DFT results

Crystal & Symmetry & observed & Method & Result \\
\hline
NaSc(BH4)4 & Cmcm & - & r2SCAN meta-GGA & linear pressure coefficient of E$_g$ -173 meV/GPa; calculated volume deformation potential of the band gap a$_V$ 1.47 eV; calculated derivative of the smallest direct gap with respect to ln V 1.48 eV; bulk modulus B 8.5 GPa \\
CaHPO$_4$·2H$_2$O & No. 9 & bulk modulus 55 GPa (ultrasonic) & r2SCAN+rVV10 & linear pressure coefficient of E$_g$ 105 meV/GPa; calculated volume deformation potential of the band gap a$_V$ -5.77 eV; calculated derivative of the smallest direct gap with respect to ln V -5.99 eV; bulk modulus B 55.2 GPa \\
Sr2Pt(OH)8 & P21/c & - & r2SCAN meta-GGA & linear pressure coefficient of E$_g$ 6.3 meV/GPa; calculated volume deformation potential of the band gap a$_V$ -0.37 eV; calculated derivative of the smallest direct gap with respect to ln V -0.30 eV; bulk modulus B 59.3 GPa \\
CaSn$_5$Te$_6$ & No. 12 & - & r2SCAN+rVV10 & linear pressure coefficient of E$_g$ -53.4 meV/GPa; calculated volume deformation potential of the band gap a$_V$ 2.44 eV; calculated derivative of the smallest direct gap with respect to ln V 2.44 eV; bulk modulus B 45.8 GPa \\
SrPb2Br6·5H2O & C2/c & - & r2SCAN meta-GGA & linear pressure coefficient of E$_g$ 38.4 meV/GPa; calculated volume deformation potential of the band gap a$_V$ -0.84 eV; calculated derivative of the smallest direct gap with respect to ln V -1.67 eV; bulk modulus B 21.8 GPa \\
CrHfNbO$_6$ & No. 102 & - & r2SCAN+U & linear pressure coefficient of E$_g$ -8.5 meV/GPa; calculated volume deformation potential of the band gap a$_V$ 1.89 eV; calculated derivative of the smallest direct gap with respect to ln V 1.50 eV; d ln μ/d ln V of the magnetic moment μ 0.22; bulk modulus B 222 GPa \\
CsLiMgS2 & I-4m2 & - & r2SCAN+rVV10 & linear pressure coefficient of E$_g$ -30.3 meV/GPa; calculated volume deformation potential of the band gap a$_V$ 0.92 eV; calculated derivative of the smallest direct gap with respect to ln V 0.49 eV; bulk modulus B 30.4 GPa \\
Ba2LaAg5O6 & C2/m & - & r2SCAN meta-GGA & linear pressure coefficient of E$_g$ 15.2 meV/GPa; calculated volume deformation potential of the band gap a$_V$ -1.20 eV; calculated derivative of the smallest direct gap with respect to ln V -1.71 eV; bulk modulus B 79.0 GPa \\
C$_{26}$H$_{22}$Ag$_2$F$_{14}$O$_4$S$_2$ & No. 2 & - & r2SCAN+rVV10 & linear pressure coefficient of E$_g$ -117 meV/GPa; calculated volume deformation potential of the band gap a$_V$ 1.49 eV; bulk modulus B 12.7 GPa \\
In$_2$Mg$_3$Se$_6$ & No. 146 & - & r2SCAN+rVV10 & linear pressure coefficient of E$_g$ 17.7 meV/GPa; calculated volume deformation potential of the band gap a$_V$ -0.61 eV; calculated derivative of the smallest direct gap with respect to ln V -0.61 eV; bulk modulus B 34.6 GPa \\
As$_2$P & No. 8 & - & r2SCAN+rVV10 & linear pressure coefficient of E$_g$ -131 meV/GPa; calculated volume deformation potential of the band gap a$_V$ 3.17 eV; calculated derivative of the smallest direct gap with respect to ln V 3.44 eV; bulk modulus B 24.1 GPa \\
BaAg(SO4)2 & C2/m & - & r2SCAN meta-GGA & linear pressure coefficient of E$_g$ -9.1 meV/GPa; calculated volume deformation potential of the band gap a$_V$ 0.31 eV; calculated derivative of the smallest direct gap with respect to ln V -0.07 eV; d ln μ/d ln V of the magnetic moment μ 0.28; bulk modulus B 34.3 GPa \\
HfTiO4 & Cmmm & HfTiO4 (columbite-type (alpha-PbO2), disordered cations, Pbcn): bulk modulus 147 GPa (ceramic, 300 K, high-pressure x-ray diffraction) & r2SCAN meta-GGA & linear pressure coefficient of E$_g$ 12.8 meV/GPa; calculated volume deformation potential of the band gap a$_V$ -2.92 eV; calculated derivative of the smallest direct gap with respect to ln V -3.15 eV; bulk modulus B 229 GPa \\
Br$_6$Cs$_3$La & No. 15 & - & r2SCAN+rVV10 & linear pressure coefficient of E$_g$ -39.6 meV/GPa; calculated volume deformation potential of the band gap a$_V$ 0.58 eV; calculated derivative of the smallest direct gap with respect to ln V 0.54 eV; bulk modulus B 14.7 GPa \\
BGe$_3$H$_4$NO$_8$ & No. 2 & - & r2SCAN meta-GGA & linear pressure coefficient of E$_g$ 51.9 meV/GPa; calculated volume deformation potential of the band gap a$_V$ -2.42 eV; calculated derivative of the smallest direct gap with respect to ln V -2.23 eV; bulk modulus B 46.7 GPa \\
MnO$_8$SnSr$_4$ & No. 123 & - & r2SCAN+U & linear pressure coefficient of E$_g$ 31.6 meV/GPa; calculated volume deformation potential of the band gap a$_V$ -4.15 eV; calculated derivative of the smallest direct gap with respect to ln V -4.15 eV; d ln μ/d ln V of the magnetic moment μ 0.45; bulk modulus B 131 GPa \\
antifluorite CMg$_2$ & - & bulk modulus 87 GPa (cubic) & r2SCAN meta-GGA & linear pressure coefficient of E$_g$ 2.2 meV/GPa; calculated volume deformation potential of the band gap a$_V$ -0.21 eV; calculated derivative of the smallest direct gap with respect to ln V -6.79 eV; bulk modulus B 98.4 GPa \\
Sr2SiTe2Se2 & P21/m & - & r2SCAN+rVV10 & linear pressure coefficient of E$_g$ -99.9 meV/GPa; calculated volume deformation potential of the band gap a$_V$ 3.41 eV; calculated derivative of the smallest direct gap with respect to ln V 1.43 eV; bulk modulus B 34.1 GPa \\
vacancy-ordered double perovskite Cl$_6$Cs$_2$Te & - & - & r2SCAN+rVV10 & linear pressure coefficient of E$_g$ -121 meV/GPa; calculated volume deformation potential of the band gap a$_V$ 1.90 eV; calculated derivative of the smallest direct gap with respect to ln V 1.16 eV; bulk modulus B 15.8 GPa \\
Eu$_2$H$_4$Pd & No. 62 & - & r2SCAN meta-GGA & linear pressure coefficient of E$_g$ -2.8 meV/GPa; calculated volume deformation potential of the band gap a$_V$ 0.15 eV; calculated derivative of the smallest direct gap with respect to ln V 0.22 eV; d ln μ/d ln V of the magnetic moment μ 0.01; bulk modulus B 54.8 GPa \\
MnMoO$_6$Te & No. 18 & - & r2SCAN+U+rVV10 & linear pressure coefficient of E$_g$ -62.4 meV/GPa; calculated volume deformation potential of the band gap a$_V$ 3.89 eV; calculated derivative of the smallest direct gap with respect to ln V 3.74 eV; d ln μ/d ln V of the magnetic moment μ 0.05; bulk modulus B 62.4 GPa \\
ScSe$_2$ & No. 12 & - & r2SCAN meta-GGA & linear pressure coefficient of E$_g$ -43.7 meV/GPa; calculated volume deformation potential of the band gap a$_V$ 1.80 eV; calculated derivative of the smallest direct gap with respect to ln V 0.57 eV; bulk modulus B 41.2 GPa \\
C18H20N4O4 & P1 & - & r2SCAN+rVV10 & linear pressure coefficient of E$_g$ -59.3 meV/GPa; calculated volume deformation potential of the band gap a$_V$ 0.91 eV; calculated derivative of the smallest direct gap with respect to ln V 0.71 eV; bulk modulus B 15.4 GPa \\
Ag$_2$B$_2$NiO$_6$ & No. 12 & - & r2SCAN+U & linear pressure coefficient of E$_g$ -44.9 meV/GPa; calculated volume deformation potential of the band gap a$_V$ 3.81 eV; calculated derivative of the smallest direct gap with respect to ln V 3.84 eV; d ln μ/d ln V of the magnetic moment μ 0.18; bulk modulus B 85.0 GPa \\